{"compound": "Al1 Co1 O6 Y2", "space_group": "P6̄m2", "method": "r²SCAN", "remark": "not the ground state", "density of states within about 0.2 eV of the Fermi level [states/eV per atom]": 0.314, "spin polarisation near the Fermi level [%]": -99.90, "largest spin moment on one atom [μB]": 2.850}
{"compound": "ordered W₀.₅Mo₀.₅O₃", "space_group": "P2₁", "system": "+2% biaxial strain parallel to (001)", "method": "GGA-PBE", "remark": "doubtful", "mean electron mass [electron masses]": 0.45}
{"compound": "WMoSi4", "space_group": "C2/m", "method": "GGA-PBEsol", "remark": "doubtful: the average over energy may be far from the value at the Fermi level itself, and can even change the other way", "density of states within about 0.2 eV of the Fermi level [states/eV per atom]": 0.086}
{"compound": "S4 W1 Zr1", "space_group": "C2", "method": "GGA-PBE", "energy of formation [eV per atom]": -0.7}
{"compound": "Ga1 Te1", "system": "two-dimensional crystal, strained +3% along both in-plane axes", "method": "r²SCAN", "remark": "without LO-TO splitting", "top optical phonon [cm⁻¹]": 281}
{"compound": "Ge2 Ni1 Pd1", "space_group": "P4mm", "method": "LDA", "density of states at the Fermi level [states/eV per atom]": 0.290, "mean Fermi velocity [10⁵ m/s]": 6.512}
{"compound": "CuAu-ordered Al₀.₅Ga₀.₅N", "method": "GGA-PBEsol", "hole mass (harmonic mean over directions) [m_e]": 0.489}
{"compound": "alpha-quartz SiO₂", "system": "at 6 GPa", "experiment": "SiO2 (P3221) at ambient pressure: volume = 12.55 Å³/atom (diffraction)", "method": "rigid-ion Morse (force field)", "volume [Å³ per atom]": 11}